Calculated properties

formula, space group, theory, result, experiment
La2O2(SO4), C2/c, r2SCAN+rVV10, theoretical least direct gap 5.48 eV, band gap = 5.3 eV (monoclinic)
CaTiOF4, Pc, HSE06, theoretical least direct gap 5.76 eV, -
Bi2O2(CN2), "Cmce, no. 64", HSE06, theoretical least direct gap 2.68 eV, -
cinnabar-type HgO, P3121, HSE06, theoretical least direct gap 2.77 eV, -
HgBr2, "P-3m1, no. 164", HSE06, theoretical least direct gap 2.82 eV, HgBr2 (Cmc21): band gap = 3.6 eV (diffuse reflectance)
SnNb2O6, "R3, no. 146", HSE06, theoretical least direct gap 3.27 eV, -
HgAs2O6, "P-31m, no. 162", HSE06, theoretical least direct gap 3.44 eV; theoretical band gap with spin-orbit coupling 2.54 eV, -
PdAl2S4, I4/m, HSE06, theoretical least direct gap 2.95 eV, -
Zr3Po3Cl14, P2, HSE06+D3, theoretical least direct gap 1.83 eV; density 4.08 g/cm³; energy above competing phases 48 meV/atom, -
KH3F4, "R-3c, no. 167", HSE06, theoretical least direct gap 9.99 eV, -
ZnAsP, "P21, no. 4", HSE06, theoretical least direct gap 2.29 eV; density 4.19 g/cm³, -
NaAgSe, P4/nmm, HSE06, theoretical least direct gap 0.97 eV, -
RbCO2N6, "P-1, no. 2", HSE06, theoretical least direct gap 4.28 eV, -
Cu9Ga13S24, "P-4, no. 81", HSE06+D3, theoretical least direct gap 1.75 eV; density 4.34 g/cm³; energy above competing phases 4 meV/atom, -
CaPbF4, "I41/amd, no. 141", HSE06, theoretical least direct gap 6.30 eV, -
Cd3(SeO3)2(SeO4), "P21, no. 4", HSE06, theoretical least direct gap 5.01 eV, "band gap = 4.39 eV (298 K, UV-vis diffuse reflectance)"
Cs3SbSe3, "P213, no. 198", PBEsol, theoretical least direct gap 2.24 eV, -
r-BS, -, HSE06, theoretical least direct gap 4.37 eV, -
TiO(OH)2, "Amm2, no. 38", r2SCAN+D4, theoretical least direct gap 3.01 eV, -
Na2AuBi, Cmcm, HSE06, theoretical least direct gap 0.68 eV, -
GaSe, "P3m1, no. 156", HSE06, theoretical least direct gap 1.79 eV, "GaSe (P-6m2): smallest direct gap = 2.13 eV (10 K, quoted from Cingolani 1988)"
CaY2Te4, "P2/m, no. 10", HSE06, theoretical least direct gap 1.22 eV, -
SbF3, Pnma, HSE06, theoretical least direct gap 5.83 eV, -
SrZn2P2, "Pnma, no. 62", r2SCAN, theoretical least direct gap 0.94 eV, "SrZn2P2 (P-3m1): smallest direct gap = 1.89 eV (powder, diffuse reflectance)"